Calculations on CsBi₂F₇ in Cmmm with DFT-r2SCAN yield a unit cell dimension a of 7.285 Å, a length of lattice vector b of 11.88 Å, a lattice parameter c of 4.541 Å, a D_calc of 5.780 g/cm^3, a mean nearest-neighbour distance of 2.393 Å and a shortest Bi–neighbor distance in the first coordination shell of 2.282 Å. With DFT (LDA), we obtain for MgTlBiCl₆ in P312 an average ε∞ of 3.567, an orientationally averaged refractive index in the long-wavelength limit of 1.889 and a Δn (ne − no) of -0.073. Calculations on Al2In2PAsSb2 in Cm with DFT (LDA) yield a calculated bandgap energy of 0.00 eV. Calculations on Tl₂AsBi in I4̄2d with PET-MAD-S 1.6 (machine-learned potential) yield a volume of 35.4 Å^3/atom. With rVV10, we obtain for ZrGaAl₂ in I4/mmm (at a pressure of 15 GPa) a N(E) within ~0.2 eV of EF of 0.299 states/eV per atom and a mean carrier speed at the Fermi energy of 6.715 10⁵ m/s. With DFT-PBEsol, we obtain for CaCd2In in Fm-3m (on the lattice of CaAg2In) a N(E) within ~0.2 eV of EF of 0.304 states/eV per atom. With DFT-PBEsol, we obtain for ordered CaAuAs₀.₅P₀.₅ in P3m1 (applied [0001]–[112̄0] shear of +1.8%) a min. optical phonon freq. at Γ (imag. as negative) of 21.23 cm^-1. Calculations on Mo₂RuNi in Pmm2 with DFT-PBEsol yield a ν_VRH of 0.329, a vL (polycrystal) of 6.307 km/s, an aggregate shear-wave velocity VS of 3.182 km/s and a Debye temperature ΘD from the average sound velocity of 445.1 K. Calculations on tetragonal palladium oxide in P4₂/mmc with DFT-r2SCAN yield an arithmetic mean of the Voigt and Reuss shear moduli of 36.44 GPa, an isotropic Young's modulus in the Voigt–Reuss–Hill (VRH) scheme of 102.4 GPa, a c11 of 247.4 GPa, a c12 of 99.24 GPa, a c13 of 163.2 GPa and a c33 of 352.8 GPa. Calculations on MgRuSn in Pmmm with DFT-PBEsol yield a N(E) within ~0.2 eV of EF of 0.471 states/eV per atom, a mean carrier speed at the Fermi energy of 6.431 10⁵ m/s, an arithmetic mean of the Voigt and Reuss shear moduli of 54.72 GPa, an isotropic Young's modulus in the Voigt–Reuss–Hill (VRH) scheme of 139.1 GPa, a ν_VRH of 0.271 and a vL (polycrystal) of 5.097 km/s. Calculations on HfRuCuSi2 in I-4m2 (+0.75% biaxial strain in the (001) plane) with DFT-r2SCAN yield a unit cell dimension a of 3.773 Å, a lattice parameter c of 10.27 Å, a D_calc of 9.073 g/cm^3, a mean nearest-neighbour distance of 2.442 Å, a shortest Hf–neighbor distance in the first coordination shell of 2.904 Å and a longest Hf bond length in the first coordination shell of 3.185 Å. With DD-r2SCANH+SOC, we obtain for ordered Al₀.₅In₁.₅SSe₂ in Cm (in the AlGa₃S₂Se₄ lattice) a calculated bandgap energy of 2.79 eV. With DFT-r2SCAN, we obtain for Cd₆SSe₂Te₃ in Pm a mean distance d_avg of the 4 nearest atoms from the Cd site of 2.732 Å. With PET-OMAD-S (machine-learned potential), we obtain for frankdicksonite (barium fluoride) ((001)-plane biaxial strain: -1%) an E(ε) − E(0) of 1.089 meV per atom and an average of the two in-plane principal stresses (tension taken as positive) of -0.904 GPa. With DFT-r2SCAN, we obtain for Cs₂AcLaS₃O in Pm a D_calc of 4.845 g/cm^3, a mean nearest-neighbour distance of 2.883 Å, a unit cell dimension a of 7.371 Å, a length of lattice vector b of 4.212 Å, a lattice parameter c of 8.521 Å and a conventional unit cell angle β of 105.4 °. With PET-OMat-S (machine-learned potential), we obtain for sodium ozonide (NaO₃) in P2₁ (uniaxial strain ∥ [001]: -1%) a min. optical phonon freq. at Γ (imag. as negative) of 86.72 cm^-1. Calculations on AgGaSSe in I2₁2₁2₁ (in the AgInSSe lattice) with CAM-B3LYP yield a calculated smallest valence-to-conduction band gap at the same k-point of 3.918 eV. Experimentally, AgGaSSe (alloy, I-42d) has a band gap of 2.33 eV (nanostructure, UV-vis absorption edge extrapolation). Calculations on K₃AuO₂ in Ibam with DFT-HSE06 yield a calculated bandgap energy of 3.41 eV. Calculations on AlSbSiS in P3m1 with r2SCAN+D3(BJ) (remark: without LO-TO splitting) yield a top zone-centre optical mode of 493 cm^-1. Calculations on antimony trioxide (Sb₂O₃) in Pccn with DFT-r2SCAN yield an average ε∞ of 4.777 and an orientationally averaged refractive index in the long-wavelength limit of 2.186. When it is measured, the refractive index is 2.35 (valentinite, at 589 nm, anisotropic crystal). With DFT-r2SCAN, we obtain for LiLuTe₂ in P3m1 an average κL at 300 K of 3.740 W/mK, a κ_lat ⊥ c at 300 K of 4.434 W/mK, a κL along the c axis at 300 K of 2.353 W/mK and an isotropic average of the lattice thermal conductivity tensor at 300 K in the absence of isotopic disorder of 3.779 W/mK. With TM, we obtain for 2H-barium nickelate ((101̄0)-plane biaxial strain: +1.5%) a calculated bandgap energy of 1.42 eV. Calculations on Ta3Nb5Pt2 in Amm2 with DFT-HSE06 yield a N(E) within ~0.4 eV of EF of 0.837 states/eV per atom and a ΔH_mix relative to Nb₄Pt (Fmmm) and Ta₄Pt (Fmmm) of 0.715 meV per atom. Calculations on ordered Ba₀.₅Ca₀.₅PdO₃ in Amm2 with r2SCAN+D3(BJ) (remark: without LO-TO splitting) yield a top zone-centre optical mode of 648 cm^-1. With DFT-r2SCAN, we obtain for Zn2SeTe in P3m1 (remark: without LO-TO splitting) a top zone-centre optical mode of 231 cm^-1. With mBEEF, we obtain for TlInBi₂S₄ in R3̄m ((1,1) superlattice) a volume of 27.2 Å^3/atom. With DFT-r2SCAN, we obtain for SrCaPCl in P3m1 a formation energy of -1.91 eV per atom. Calculations on Hg₃PbSe₄ in P4̄3m with GAM (remark: doubtful) yield a static dielectric constant of 22.5. With HISS, we obtain for ScMgAl in Imma a Debye temperature ΘD from the average sound velocity of 527.1 K. Calculations on Cs2RbTlCl4 in I4/mmm (+1% uniaxial strain along [001]) with DFT-PBEsol yield an E(ε) − E(0) of 0.324 meV per atom and an axial stress under uniaxial loading (tensile positive) of 0.331 GPa. With DFT-r2SCAN, we obtain for Ni2CuAl in I4/mmm a volume of 11.2 Å^3/atom. Calculations on SrCuPtSn₂ in I4̄m2 with optPBE-vdW yield a volume of 24.2 Å^3/atom.